ordered Mg₀.₅Zn₀.₅O (R3̄m) was studied in vdW-DF-cx, where its calculated direct band gap equals 2.916 eV. Experimentally, Mg0.5Zn0.5O (alloy, P63mc) has a band gap of 4.5 eV (film). Within PBEsol, the scandium silver sulfide ScAgS₂ (R3m) is found to have a length of lattice vector a of 3.700 Å, a lattice parameter c of 20.28 Å, a volumetric mass density of 4.495 g cm⁻³, an average nearest-neighbor distance of 2.480 Å, a shortest Sc–X distance (X in the first shell) of 2.525 Å and a longest Sc bond length in the first coordination shell of 2.615 Å. Within r2SCAN, ordered W₀.₅Mo₀.₅N (P6₃/mmc) (+3% (0001) biaxial strain, out-of-plane dimension fixed) is found to have an average DOS within approximately ±0.2 eV of the Fermi level of 0.361 states/eV per atom and a mean in-plane stress σ∥ (positive = tensile) of 22.94 GPa. Within PBE, rock-salt BaSe (Fm3̄m) is found to have a bulk modulus of 36 GPa. Experimentally, it has a bulk modulus of 43 GPa (high-pressure x-ray diffraction). Within PBEsol, MoSiC₂ (P3m1) (uniaxial strain ∥ [0001]: -1.5%) is found to have a softest optical mode frequency at q = 0 (negative if unstable) of 153.3 cm-1. the indium gallium aluminum phosphide InGaAlP₃ (P3m1) (under biaxial strain of -1% in the (101̄0) plane) was studied in HSE06@PBE, where its calculated direct band gap equals 1.887 eV. the lead zirconium titanium oxide Pb₂ZrTiO₆ (Pmm2) (under biaxial strain of -0.5% in the (001) plane) was studied in PBEsol, where its length of lattice vector a equals 3.987 Å, its unit-cell edge length b equals 7.893 Å, its lattice parameter c equals 4.311 Å, its volumetric mass density equals 7.950 g cm⁻³, its average nearest-neighbor distance equals 2.029 Å and its shortest Pb–X distance (X in the first shell) equals 2.471 Å. Within PBE, GeSi13 (R3m) (+1% biaxial strain in the (0001) plane) is found to have a length of lattice vector a of 3.920 Å, a lattice parameter c of 66.22 Å, a volumetric mass density of 2.475 g cm⁻³, an average nearest-neighbor distance of 2.373 Å, a shortest Si–X distance (X in the first shell) of 2.363 Å and a longest Si bond length in the first coordination shell of 2.425 Å. CoPt₃Ge₂Si₂ (Pm) was studied in WC, where its average DOS within approximately ±0.2 eV of the Fermi level equals 0.294 states/eV per atom. Within HSE06, the mercury manganese telluride HgMnTe₂ (Cm) (constrained to the CdMnTe₂ lattice) is found to have a net magnetic moment μ of 0.00 μB/atom. Within PW91, BiFe₂SbO₆ (Cm) (under biaxial strain of -2% in the (100) plane) is found to have a maximum spin magnetic moment on a single atom of 3.820 μB. Within PET-OMat-S (machine-learned potential), Ti2NbGe6 (C222) (-1% biaxial strain in the (010) plane) is found to have a V/N of 16.0 Å^3/atom.